Calculated properties

Calculations on Ca2PdPtGa4Sn2 (Amm2) with PBEsol yield a bulk modulus B$_{0}$ of 72 GPa. Calculations on Cs$_{2}$SrMg$_{2}$S$_{4}$ (C2/m, No. 12) with HLE17 yield a theoretical smallest valence-to-conduction band gap at the same k-point of 3.793 eV. Calculations on V$_{3}$S$_{5}$Se (P3m1, No. 156) (on the lattice of Mo3S5Se) with r2SCAN+D3(BJ)-ATM yield a magnetic moment of 0.33 Bohr magnetons per atom. With HSE06+D3(BJ), we obtain for ZrSn2S3Se3 (P3m1) (+0.75% uniaxial strain along [11-20]) a theoretical E$_{gap}$ of 1.24 eV. With r²SCAN, we obtain for nickel monosilicide (Pmmn, No. 59) (+2.25% shear strain between [001] and [010]) (remark: without LO-TO splitting) a top zone-centre optical mode of 423 cm-1. In the lab, NiSi (Pnma) shows a highest zone-centre phonon of 398 cm⁻¹ (film, Raman scattering at room temperature). Calculations on wurtzite beryllium telluride (-0.75% biaxial strain in the (11-20) plane) with PET-OMat-S (machine-learned potential) yield a strain-induced change in total energy of 1.077 meV per atom and an average in-plane stress (σ$_{xx}$ + σ$_{yy}$)/2 (tensile > 0) of -0.997 GPa. With r²SCAN, we obtain for CaPb2SnTe4 (P4/mmm) (+1.2% biaxial strain in the (001) plane) (remark: without LO-TO splitting) a top zone-centre optical mode of 150 cm-1. With Stillinger-Weber (force field), we obtain for wurtzite zinc selenide (P6$_{3}$mc, No. 186) (-0.5% uniaxial strain along [11-20]) an average volume per atom of 22.7 Å3/atom. Measurements on unstrained ZnSe (P63mc) find a volume of 22.39 Å³/atom (diffraction).